## Hf5RuRh4, slab model of the (110) surface, thickness ~9 Å, Co replacing the outermost Rh atoms
HSE06 results
density of states within about 0.2 eV of the Fermi level: 0.377 states/eV per atom

## monoclinic AgH3NBr(010) slab in P21/m, film 11.8 angstroms in thickness
vdW-DF2 results
remark: doubtful: it includes the strain energy of another functional's geometry
surface energy: 0.16 J/m2

## tetragonal Zr3RuLiZn in I4/mmm
LDA (VWN) results
density of states within about 0.4 eV of the Fermi level: 0.780 states/eV per atom

## Y2AgCu4Ga3 in P-4m2, neutral Y vacancy, 30-atom cell, from the pure elements
BEEF-vdW results
remark: doubtful: it includes the strain energy of another functional's geometry
formation energy: 3.41 eV

## monoclinic Al3GaPSb3 in Pm
PBEsol results
formation energy: -0.14 eV/atom

## Rh3Zn in P63/mmc, neutral C interstitial, 24-atom cell, Rh-rich
MACE-MPA-0 (machine-learned potential) results
formation energy: 0.27 eV

## NiAg2Cu5 in Pmmm, neutral C interstitial, 32-atom cell
r²SCAN results
density of states within about 0.4 eV of the Fermi level: 0.351 states/eV per atom

## tetragonal Sc2CoSi2(100) slab in P4/mbm, film 15.2 angstroms in thickness
r²SCAN results
surface energy: 1.84 J/m2

## tetragonal Ag2CdSiTe4 in I-42m
r²SCAN results
hole mass (harmonic mean over directions): 0.201 m_e

## tetragonal Y3AgCu2 in P4/mmm
N12 results
remark: doubtful: it includes the strain energy of another functional's geometry
formation energy: -0.19 eV/atom

## cubic TiNiSb(110) slab in F-43m, film 6.2 angstroms in thickness
PBEsol results
surface energy: 1.33 J/m2

## orthorhombic ordered AlAs0.8Sb0.2 in Imm2, neutral As-site vacancy (site 1 of 2), 30-atom host supercell
PBEsol results
remark: doubtful: the moment doesn't fit the electron count, so bands are partly filled on this k-mesh
net spin moment of the cell: 0.864 μB
largest spin moment on one atom: 0.081 μB

## tetragonal NiCo2Te4 in I41/amd, neutral Co-on-Ni antisite, 28-atom supercell, elemental reference states
rMS-RPBEl results
remark: doubtful: it includes the strain energy of another functional's geometry
formation energy: 0.76 eV

## monoclinic RbCaBrI2 in P21/m
HISS results
theoretical widest gap near the Fermi level: 5.342 eV
theoretical gap between filled and empty levels: 5.342 eV

## orthorhombic Au2Sn2Sb(010) slab in Cmc21, film 12.6 angstroms in thickness
PBEsol results
density of states within about 0.2 eV of the Fermi level: 0.435 states/eV per atom

## monoclinic Tl2HfBr2I4 in C2/m
PBEsol results
volume: 35.9 Å³/atom

## monoclinic In2SSe2 in C2/m, ultrathin sheet, 2L
LDA results
electron affinity: 5.06 eV

## monoclinic Sn3S5Se in Cm
r²SCAN+D3(BJ) results
theoretical band gap: 1.44 eV

## SiSbTe3 in R-3, sheet, 1 layer
HSE12s results
theoretical band gap: 1.53 eV
expt.: bulk SiSbTe3 (R-3): band gap = 0.6 eV (powder, optical absorption edge)

## orthorhombic Ta4ReWMn2 in Pmm2
TPSS results
remark: doubtful: it includes the strain energy of another functional's geometry
formation energy: -0.24 eV/atom

## Zr2WVC4 in R3m
r²SCAN results
lattice constant a: 3.190 Å
lattice constant c: 30.68 Å
density: 8.575 g/cm³
mean distance to the nearest neighbour: 2.216 Å
shortest distance between two atoms: 2.138 Å

## ilmenite-type ZnGeO3(10-11) slab, film 16.5 angstroms in thickness
PBEsol results
electron affinity: 5.37 eV

## orthorhombic RhPtPd2Ga2(110) slab in Pmc21, film 7.2 angstroms in thickness
r²SCAN+SOC results
theoretical band gap: 0.00 eV

## monoclinic NaLi3H4Se4 in P2
r²SCAN results
hole mass (harmonic mean over directions): 0.976 m_e
shear modulus (Hill average): 5.79 GPa
Young's modulus (Hill average): 15.57 GPa
highest zone-centre vibration of the computed cell: 2380 cm⁻¹
Poisson's ratio (Hill average): 0.344
longitudinal speed of sound in a polycrystal: 3.095 km/s